Calculated properties

When GaSiAsSe in R3m is calculated with r2SCAN+rVV10, the bulk elastic modulus is 35 GPa. When hexagonal ZnInF3 (21-30) in P63/mmc, #194 is calculated with r²SCAN, the surface energy γ is 0.33 J/m². When TlBiTe2 in Fd-3m is calculated with r2SCAN+rVV10, the frequency of the lowest-lying optical mode is 27 1/cm and the highest Γ-point phonon frequency including LO–TO splitting is 123 1/cm. We ran r²SCAN on the (001) surface of HfGeAs in P4/nmm and found that its surface energy γ is 0.85 J/m². We ran a model fitted to full electron-phonon transport (PBEsol, on bands fitted to HSE06's, with spin-orbit coupling) on trigonal ordered GaTe0.25Se0.75 in P3m1, #156 (carriers: holes) and found that its p-type PF_max (averaged over directions, model fitted to full electron-phonon matrix elements) is 6.1 μW/(cm K²). We ran HSE06+D3 on orthorhombic antimony selenide (Sb2Se3) in Pnma, #62 and found that its heat of formation is -0.28 eV atom⁻¹. As measured, Sb2Se3 (Pnma) has a formation enthalpy of -127.9 kJ/mol (powder, 298.15 K, direct-synthesis block calorimetry). When the (100) surface plane of monoclinic metaboric acid (HBO2) in C2, #5 is calculated with r²SCAN, the IP is 8.25 eV. When tetragonal Ni2Be in I4/mmm, #139 is calculated with r²SCAN (remark: the magnetic order is undecided), the maximum atomic magnetic moment μ_max is 0.19 Bohr magnetons, the net magnetization is 0.00 T, the abs((N_↑ − N_↓)/(N_↑ + N_↓)) at EF is 0.00 % and the lowest energy among non-FM spin configurations, referenced to FM is -1 meV per magnetic atom. When tetragonal BaOs2Ir2B4 in P-4, #81 is calculated with Meep, on r2SCAN, the photomask dense-line image contrast is 96.9 % and the reticle-induced offset in best focus between two pitches is 6.0 nm. When monoclinic CuPt2GaO6 in C2/m, #12 (temperature: 300) is calculated with r2SCAN+U, the c-axis lattice thermal conductivity at 300 K from the Boltzmann transport equation with r2SCAN+U is 17.46 W/(m K). We ran Boltzmann equation in PET-OMat, on a structure that the potential relaxed and DFT didn't on rhombohedral ZnNi17Se2O24 in R-3m, #166 (temperature: 300) and found that its average κL at 300 K (MLIP, BTE) is 5.86 W/(m K), its maximum directional lattice thermal conductivity κ_lat at T = 300 K (BTE with MLIP force constants) is 6.98 W/(m K), its smallest eigenvalue of κ_lat (ML potential, phonon BTE, T = 300 K) is 3.61 W/(m K), its max/min LTC anisotropy at 300 K (MLIP-BTE) is 1.94, its orientation-averaged phonon thermal conductivity at 300 K excluding phonon-isotope scattering (BTE with MLIP force constants) is 5.98 W/(m K) and its mean frequency-normalised phonon linewidth at 300 K from MLIP-based Boltzmann transport is 2.12 %. We ran optB86b-vdW on TaSe3 in P21/m and found that its area-normalized exfoliation energy is 28.2 meV Å⁻². When AgZnAuSiTe4 in I-4 is calculated with HSE06+D3, the calculated band gap is 1.18 eV. We ran MPB, on r2SCAN+rVV10 with the gap of HSE06 on triclinic GaRe2Se5 in P-1, #2 (gap: HSE06, wavelength: 1550, height: 310) and found that its min. pitch of two adjacent waveguides operating at 1550 nm is 987 nm. When cubic Zr4BN3 in Pm-3m, #221 is calculated with r²SCAN, the shear modulus μ is 160 GPa and the E is 390 GPa. When LiSi11B6 in Cmce is calculated with r²SCAN, the heat of formation is -0.04 eV atom⁻¹.